{"formula": "AlFe3Co2Ni2", "sg": "I4mm", "xc": "GGA-PBEsol", "magnetic moment [μ_B/atom]": 1.5}
{"formula": "Hf4PdCd", "sg": "C2/m", "case": "(100)-oriented surface, thickness t = 17.8 Å", "xc": "GGA-PBE", "workfunction [eV]": 3.9}
{"formula": "W2MoTeS2Se3", "case": "isolated sheet", "xc": "GGA-PBEsol", "avg. NN distance rNN [Å]": 2.480, "thickness d from the bottommost to the topmost atom [Å]": 3.598, "lattice parameter along the a axis [Å]": 3.269, "cell length b [Å]": 16.88, "average distance between S and its 3 nearest neighbours [Å]": 2.401, "average distance between Te and its 3 nearest neighbours [Å]": 2.694}
{"formula": "NbWS3Se", "sg": "C2/m", "case": "isolated sheet, 1-layer slab", "xc": "vdW-DF2", "N(E) within ~0.2 eV of EF [states/eV per atom]": 0.595}
{"formula": "GaSe (gallium monoselenide)", "sg": "P63/mmc", "case": "(10-10)-oriented surface, thickness t = 6.5 Å", "xc": "GGA-PBE", "calculated bandgap energy [eV]": 0.0, "lab value": "bulk GaSe (P-6m2): band gap = 2.0 eV (300 K)"}
{"formula": "WMoAl10", "sg": "P312", "xc": "GGA-PBE", "lattice parameter along the a axis [Å]": 4.916, "unit-cell edge length c [Å]": 8.885}
{"formula": "YPtGa3", "sg": "I-4m2", "case": "neutral Pt vacancy, 25-atom cell", "xc": "r²SCAN", "average outward displacement of the defect's nearest neighbors [Å]": -0.137, "maximum change in position of a host atom [Å]": 0.145}
{"formula": "Zn2SeTe", "sg": "R3m", "case": "(11-20)-oriented surface, thickness t = 6.2 Å", "xc": "r²SCAN", "ionization energy [eV]": 5.7}
{"formula": "ilmenite-type zinc tin trioxide", "sg": "R-3", "case": "(0001)-oriented surface, thickness t = 9.5 Å", "xc": "GGA-PBE", "ionization energy [eV]": 6.9}
{"formula": "GeSi5N8", "sg": "Pm", "case": "neutral germanium interstitial, 28-atom simulation cell, with respect to the elemental phases", "xc": "r²SCAN", "remark": "doubtful: it includes the strain energy of another functional's geometry", "defect formation energy [eV]": 6.1}
{"formula": "Cu2AgTaS2Te2", "sg": "P2", "xc": "GGA-PBE", "ρ_calc [g/cm³]": 5.816, "avg. NN distance rNN [Å]": 2.438, "lattice parameter along the a axis [Å]": 5.823, "cell length b [Å]": 5.799, "unit-cell edge length c [Å]": 6.229, "∠(a, c) of the conventional cell [degrees]": 93.64}
{"formula": "AuPb4", "sg": "Ccce", "xc": "MS2", "N(E) within ~0.4 eV of EF [states/eV per atom]": 0.466}